First-principles data

rhombohedral lithium strontium arsenide Li4SrAs2 (space group No. 166)
functional: SCAN0
theoretical energy gap: 2.41 eV

orthorhombic lead(IV) oxide (space group No. 58), at 3 GPa
functional: DFT-LDA
theoretical energy gap: 0.18 eV
experiment: PbO2 (β, P42/mnm) at ambient pressure: optical gap 1.7 eV

trigonal Hf2NbSe2Te4 (space group No. 156), under uniaxial strain of +1% in the [11-20] direction
functional: HSE12s
theoretical energy gap: 0.00 eV

Ge5C3 (space group Cm), +2% biaxial strain in the (001) plane, other dimensions held
functional: HSE
theoretical energy gap: 0.00 eV

hexagonal zirconium niobium ruthenium carbide ZrNbRuC (space group No. 187)
functional: r2SCAN-L
theoretical energy gap: 0.00 eV

monoclinic In3AlSbP3 (space group No. 6)
functional: r2SCAN0
theoretical energy gap: 1.43 eV

hexagonal RbBrF2 (space group No. 194), +2.25% [0001]/[1-100] shear strain
functional: GGA-PBEsol
theoretical energy gap: 2.85 eV

Ta3Nb (space group Fm-3m)
functional: HSEsol
theoretical energy gap: 0.00 eV

orthorhombic titanium niobium ruthenium nitride TiNb2RuN4 (space group No. 25)
functional: HISS
theoretical energy gap: 0.00 eV

rhombohedral vanadium trichloride (space group No. 167)
functional: HSE
remark: doubtful
theoretical energy gap: 1.89 eV
experiment: VCl3 (R-3): band gap 2.08 eV (film, 1 layer, 4.3 K, scanning tunnelling spectroscopy)

ZrS2 (space group P63mc), +3% uniaxial strain along [11-20], other dimensions held
functional: HISS
theoretical energy gap: 2.33 eV
experiment: unstrained ZrS2 (phase not stated): band gap 1.7 eV (bulk)

Zn2STe (space group P-4m2)
functional: GGA-PBEsol
theoretical energy gap: 0.87 eV
experiment: ZnS0.5Te0.5 (alloy): band gap 2.36 eV

monoclinic ordered In0.625Ga0.375N (space group No. 8)
functional: r²SCAN
theoretical energy gap: 0.35 eV

orthorhombic WTaGe2Si2 (space group No. 38)
functional: r2SCAN+SOC
theoretical energy gap: 0.00 eV

monoclinic barium yttrium gold sulfide Ba2YAu5S6 (space group No. 12), at the lattice parameters of Ba2YAg5S6
functional: GGA-PBEsol
theoretical energy gap: 0.58 eV

Pt3Se4S4 (space group R3)
functional: r²SCAN
theoretical energy gap: 0.00 eV

tetragonal Bi3S3Te2 (space group No. 139)
functional: HSE06+D3(BJ)
theoretical energy gap: 0.00 eV

hexagonal nickel tin antimonide Ni2SnSb (space group No. 187)
functional: DFT-LDA
theoretical energy gap: 0.00 eV

La2Pt2Hg (space group Immm), on the lattice of La2Pt2Zn
functional: MS-B86bl
theoretical energy gap: 0.00 eV

Hf2N2S (space group P-3m1)
functional: N12
theoretical energy gap: 0.86 eV

trigonal AIS (space group No. 156)
functional: DD-RSH-CAM
theoretical energy gap: 1.77 eV
experiment: AgInS2 (phase not stated): band gap 1.87 eV (approximate)

trigonal lanthanum tantalum nickel germanide LaTaNi2Ge2 (space group No. 164)
functional: HSEsol+SOC
theoretical energy gap: 0.00 eV

orthorhombic CaLaAgSeTe2 (space group No. 63), at the lattice parameters of SrLaAgSeTe2
functional: HSE
theoretical energy gap: 1.64 eV

rhombohedral intermetallic Sr2CuAl (space group No. 160)
functional: DFT-LDA
theoretical energy gap: 0.00 eV

orthorhombic sodium nitrite (space group No. 44)
functional: HSE06@PBE
theoretical energy gap: 4.39 eV
experiment: optical gap 3.14 eV (293 K)

MgZnGe2As4 (space group I-4)
functional: HSE
theoretical energy gap: 1.17 eV

cubic intermetallic HfAuCuAl (space group No. 216), at the lattice parameters of HfIrCuAl
functional: HISS
theoretical energy gap: 0.00 eV

tetragonal ordered Zn0.25Hg0.75Se (space group No. 121), at the lattice parameters of CdHg3Se4
functional: HSE
theoretical energy gap: 0.22 eV

Rb6Au4BrCl (space group I4/mmm), on the lattice of Cs6Au4BrCl
functional: DD-RSH-CAM
theoretical energy gap: 2.06 eV

orthorhombic molybdenum (space group No. 70)
functional: HSE
theoretical energy gap: 0.00 eV
experiment: Mo (phase not stated): band gap 0 eV (a metal, no gap)

trigonal sodium indium zirconium fluoride NaInZrF6 (space group No. 149)
functional: HSE
theoretical energy gap: 5.64 eV

monoclinic barium silver titanium fluoride BaAg2TiF8 (space group No. 10), at 4 GPa
functional: HISS
theoretical energy gap: 4.19 eV